{"compound": "NaHZnSiO4", "space_group": "P212121", "system": "+0.75% biaxial strain in the (100) plane", "method": "PBEsol", "lattice parameter a [Å]": 5.138, "b [Å]": 7.716, "lattice constant c [Å]": 9.405, "density [g/cm³]": 3.232, "average distance from each atom to its closest neighbor [Å]": 1.606, "minimum first-shell distance around Na [Å]": 2.441}
{"compound": "FeB-type titanium monosilicide", "system": "+1.5% uniaxial strain along [010]", "method": "PBE", "lattice parameter a [Å]": 6.490, "b [Å]": 3.703, "lattice constant c [Å]": 5.000, "density [g/cm³]": 4.199, "average distance from each atom to its closest neighbor [Å]": 2.496, "minimum first-shell distance around Ti [Å]": 2.570, "measured": "TiSi (Pnma): a = 6.55, b = 3.64, c = 4.99 Å (published cell of synthetic TiSi, on the paper's own axes); unstrained TiSi (FeB type, Pnma): density = 4.34 g/cm³"}
{"compound": "zinc tin trioxide", "space_group": "R3c, rhombohedral", "method": "PBE", "lattice parameter a [Å]": 5.350, "lattice constant c [Å]": 14.22, "density [g/cm³]": 6.558, "average distance from each atom to its closest neighbor [Å]": 2.034, "minimum Sn–neighbor distance d_min [Å]": 2.074, "measured": "a = 5.262, c = 14.003 Å (powder)"}
{"compound": "Fe4 Gd1 Si2", "space_group": "P42/mnm, tetragonal", "method": "PBE+U", "lattice parameter a [Å]": 7.132, "lattice constant c [Å]": 3.732}
{"compound": "cubic boron nitride", "method": "PBEsol", "lattice parameter a [Å]": 3.607, "density [g/cm³]": 3.511, "average distance from each atom to its closest neighbor [Å]": 1.562, "minimum first-shell distance around N [Å]": 1.562, "longest N–X distance (X = first-shell neighbor) [Å]": 1.562, "measured": "a = 3.616 Å (cubic, 300 K), density = 3.48 g/cm³ (cubic, zincblende, theoretical density)"}
{"compound": "Si4 Ta1 Ti1", "space_group": "P21/m, monoclinic", "system": "P21/m order with 67% unlike pairs", "method": "LDA", "lattice parameter a [Å]": 6.992, "b [Å]": 3.557, "lattice constant c [Å]": 7.019, "density [g/cm³]": 6.704, "average distance from each atom to its closest neighbor [Å]": 2.485, "cell angle beta (conventional cell) [deg]": 104.5}
{"compound": "cadmium metastannate", "space_group": "C2/m, monoclinic", "system": "-1% biaxial strain in the (001) plane", "method": "LDA", "lattice parameter a [Å]": 13.78, "b [Å]": 3.227, "lattice constant c [Å]": 6.258, "density [g/cm³]": 6.895, "average distance from each atom to its closest neighbor [Å]": 2.033, "minimum first-shell distance around O [Å]": 1.953, "measured": "unstrained CdSnO3 (perovskite type, Pnma): density = 7.615 g/cm³ (X-ray cell volume)"}
{"compound": "Re1 S3 Se1 W1", "space_group": "P3m1, trigonal", "method": "PBE+D3(BJ)", "lattice parameter a [Å]": 3.215, "lattice constant c [Å]": 12.03, "density [g/cm³]": 8.405, "average distance from each atom to its closest neighbor [Å]": 2.420}
{"compound": "Mg2 O8 Zr3", "space_group": "P63mc, hexagonal", "method": "PBE", "lattice parameter a [Å]": 6.400, "lattice constant c [Å]": 9.432, "density [g/cm³]": 4.470, "average distance from each atom to its closest neighbor [Å]": 2.075}
{"compound": "Al5 Cu1 Mo1 W1", "space_group": "P4/mmm, tetragonal", "system": "-3% biaxial strain in the (110) plane", "method": "PBE", "lattice parameter a [Å]": 3.741, "lattice constant c [Å]": 8.043, "density [g/cm³]": 7.061, "average distance from each atom to its closest neighbor [Å]": 2.591, "minimum first-shell distance around W [Å]": 2.591, "longest W–X distance (X = first-shell neighbor) [Å]": 2.698}
{"compound": "NiSbTe4", "space_group": "P2/m", "method": "PBEsol", "lattice parameter a [Å]": 5.256, "b [Å]": 3.988, "lattice constant c [Å]": 7.430, "density [g/cm³]": 7.373, "average distance from each atom to its closest neighbor [Å]": 2.680, "cell angle beta (conventional cell) [deg]": 92.38}
{"compound": "Ni5 Pd3 Si8", "space_group": "Cm, monoclinic", "method": "PBE", "lattice parameter a [Å]": 10.74, "b [Å]": 6.799, "lattice constant c [Å]": 7.927, "density [g/cm³]": 6.513, "average distance from each atom to its closest neighbor [Å]": 2.335, "cell angle beta (conventional cell) [deg]": 132.5}
{"compound": "Ag1 Li1 S6 Ta2", "space_group": "Cmmm, orthorhombic", "system": "at 6 GPa", "method": "r2SCAN", "lattice parameter a [Å]": 8.948, "b [Å]": 8.965, "lattice constant c [Å]": 4.699, "density [g/cm³]": 5.894, "average distance from each atom to its closest neighbor [Å]": 2.444, "minimum first-shell distance around Ta [Å]": 2.350}
{"compound": "C2 Hf1 Si1", "space_group": "P63mc, hexagonal", "method": "PBE", "lattice parameter a [Å]": 3.315, "lattice constant c [Å]": 11.21, "density [g/cm³]": 7.181, "average distance from each atom to its closest neighbor [Å]": 1.980, "minimum first-shell distance around Si [Å]": 1.904, "longest Si–X distance (X = first-shell neighbor) [Å]": 1.999}
{"compound": "Al2 C4 Nb3 Ti3", "space_group": "P-3m1, trigonal", "system": "+2% biaxial strain in the (0001) plane", "method": "PBEsol", "lattice parameter a [Å]": 3.145, "lattice constant c [Å]": 18.36, "density [g/cm³]": 5.536, "average distance from each atom to its closest neighbor [Å]": 2.261, "minimum first-shell distance around Ti [Å]": 2.094, "longest Ti–X distance (X = first-shell neighbor) [Å]": 2.202}
{"compound": "ordered Sn0.25Si0.75", "space_group": "R3m, rhombohedral", "system": "+1.5% uniaxial strain along [11-20]", "method": "PBEsol", "lattice parameter a [Å]": 4.035, "lattice constant c [Å]": 19.81, "density [g/cm³]": 3.584, "average distance from each atom to its closest neighbor [Å]": 2.412, "minimum first-shell distance around Si [Å]": 2.343, "longest Si–X distance (X = first-shell neighbor) [Å]": 2.595}
{"compound": "O4 V1 W1", "space_group": "Cmmm, orthorhombic", "system": "at 8 GPa", "method": "PBEsol", "lattice parameter a [Å]": 6.591, "b [Å]": 6.727, "lattice constant c [Å]": 2.701, "density [g/cm³]": 8.286, "average distance from each atom to its closest neighbor [Å]": 1.910, "average distance from the V site to its 6 nearest neighbors [Å]": 1.913}
{"compound": "Sb2 Se2 Te1", "system": "sheet", "method": "LDA", "lattice parameter a [Å]": 4.048, "average distance from each atom to its closest neighbor [Å]": 2.872, "height difference Δz between the highest and lowest atoms [Å]": 6.890}
{"compound": "Hf1 O6 Pb2 Sn1", "space_group": "Pmm2, orthorhombic", "system": "+1.2% biaxial strain in the (001) plane", "method": "PBEsol", "lattice parameter a [Å]": 4.146, "b [Å]": 8.245, "lattice constant c [Å]": 4.119, "density [g/cm³]": 9.525, "average distance from each atom to its closest neighbor [Å]": 2.140, "minimum first-shell distance around O [Å]": 1.988}
{"compound": "Cl4 Cs1 La1", "space_group": "R-3m, rhombohedral", "method": "PBEsol", "lattice parameter a [Å]": 5.025, "lattice constant c [Å]": 26.79, "density [g/cm³]": 3.517, "average distance from each atom to its closest neighbor [Å]": 2.922, "minimum first-shell distance around Cs [Å]": 3.379, "longest Cs–X distance (X = first-shell neighbor) [Å]": 3.795}
{"compound": "GeSi4C5", "space_group": "Cm", "system": "+4.5% biaxial strain in the (100) plane", "method": "r2SCAN", "lattice parameter a [Å]": 16.32, "b [Å]": 3.215, "lattice constant c [Å]": 4.670, "density [g/cm³]": 3.466, "average distance from each atom to its closest neighbor [Å]": 1.846, "minimum first-shell distance around Ge [Å]": 1.992}
{"compound": "ordered Sc0.875In0.125N", "space_group": "P2/m, monoclinic", "system": "at 6 GPa", "method": "PBE", "lattice parameter a [Å]": 5.509, "b [Å]": 3.186, "lattice constant c [Å]": 10.54, "density [g/cm³]": 4.936, "average distance from each atom to its closest neighbor [Å]": 2.229, "minimum first-shell distance around Sc [Å]": 2.196}
{"compound": "B2 Ge1 Mn1 Ni4", "space_group": "I4/mcm, tetragonal", "method": "PBE", "lattice parameter a [Å]": 5.650, "lattice constant c [Å]": 10.25}
{"compound": "Mn3 Sn1", "space_group": "P63/mmc, hexagonal", "system": "+0.8% biaxial strain in the (0001) plane", "method": "PBEsol", "lattice parameter a [Å]": 5.408, "lattice constant c [Å]": 4.230, "density [g/cm³]": 8.788, "average distance from each atom to its closest neighbor [Å]": 2.504, "minimum first-shell distance around Sn [Å]": 2.709, "longest Sn–X distance (X = first-shell neighbor) [Å]": 2.723}
{"compound": "N2 Nb1 Zr1", "space_group": "P3m1, trigonal", "method": "PBE", "lattice parameter a [Å]": 3.194, "lattice constant c [Å]": 15.52, "density [g/cm³]": 7.708, "average distance from each atom to its closest neighbor [Å]": 2.243, "minimum first-shell distance around Nb [Å]": 2.221, "longest Nb–X distance (X = first-shell neighbor) [Å]": 2.242}
{"compound": "cadmium monoantimonide", "space_group": "Pbca, orthorhombic", "system": "-3% biaxial strain in the (010) plane", "method": "PBE", "lattice parameter a [Å]": 6.399, "b [Å]": 8.659, "lattice constant c [Å]": 8.458, "density [g/cm³]": 6.637, "average distance from each atom to its closest neighbor [Å]": 2.847, "minimum first-shell distance around Sb [Å]": 2.847, "measured": "CdSb (Pbca): a = 6.47 Å (300 K, on the paper's own axes); unstrained CdSb (Pbca): density = 6.92 g/cm³ (300 K)"}
{"compound": "Ba2 Nb1 O6 Sc1", "space_group": "P4/mmm, tetragonal", "system": "+1% uniaxial strain along [110]", "method": "r2SCAN", "lattice parameter a [Å]": 4.131, "lattice constant c [Å]": 8.286, "density [g/cm³]": 5.971, "average distance from each atom to its closest neighbor [Å]": 2.177, "minimum first-shell distance around Nb [Å]": 1.936, "longest Nb–X distance (X = first-shell neighbor) [Å]": 2.066}
{"compound": "Ti3Mo3C5", "space_group": "Cm", "method": "PBE", "lattice parameter a [Å]": 5.308, "b [Å]": 9.159, "lattice constant c [Å]": 5.339, "density [g/cm³]": 6.667, "average distance from each atom to its closest neighbor [Å]": 2.067, "cell angle beta (conventional cell) [deg]": 109.4}
{"compound": "Hf1 Se4 Sn1", "space_group": "C2/m, monoclinic", "system": "+2.4% biaxial strain in the (100) plane", "method": "PBE+D3(BJ)", "lattice parameter a [Å]": 13.85, "b [Å]": 3.861, "lattice constant c [Å]": 13.47, "density [g/cm³]": 6.549, "average distance from each atom to its closest neighbor [Å]": 2.690, "minimum first-shell distance around Sn [Å]": 2.720}
{"compound": "C3 N4 Nb5 V2", "space_group": "Imm2, orthorhombic", "system": "-1.2% biaxial strain in the (001) plane", "method": "PBEsol", "lattice parameter a [Å]": 3.033, "b [Å]": 4.276, "lattice constant c [Å]": 21.69, "density [g/cm³]": 7.774, "average distance from each atom to its closest neighbor [Å]": 2.113, "minimum first-shell distance around C [Å]": 2.102}
{"compound": "hexagonal gallium(III) nitride", "system": "-2% biaxial strain in the (0001) plane", "method": "PBE", "lattice parameter a [Å]": 3.154, "lattice constant c [Å]": 5.291, "density [g/cm³]": 6.101, "average distance from each atom to its closest neighbor [Å]": 1.943, "minimum first-shell distance around Ga [Å]": 1.943, "longest Ga–X distance (X = first-shell neighbor) [Å]": 1.968, "measured": "unstrained GaN (hexagonal, P63mc): density = 6.1 g/cm³ (293 K); unstrained GaN (wurtzite, P63mc): a = 3.189, c = 5.186 Å (298 K)"}
{"compound": "ordered Zr0.5Ti0.5N", "space_group": "C2/m, monoclinic", "system": "R-3m order", "method": "r2SCAN", "lattice parameter a [Å]": 13.61, "b [Å]": 3.132, "lattice constant c [Å]": 6.248, "density [g/cm³]": 6.413, "average distance from each atom to its closest neighbor [Å]": 2.188}